1. r-BN [R3m, rhombohedral], biaxially strained by -1% in the (0001) plane: GFN1-xTB (tight binding) cell volume per atom 9 Å^3/atom [experimental value: unstrained BN (F-43m): volume 5.91 Å³/atom (diffraction)]
2. NbOIBr2 [C2]: HSE06+D3(BJ) calculated E_g (direct) 2.065 eV, hole effective mass (harmonic mean over directions) 1.475 m_e, polycrystalline shear modulus in the Voigt-Reuss-Hill approximation 13.04 GPa, modulus of elasticity (Hill average) 31.76 GPa, Poisson's ratio (Voigt–Reuss–Hill average) 0.217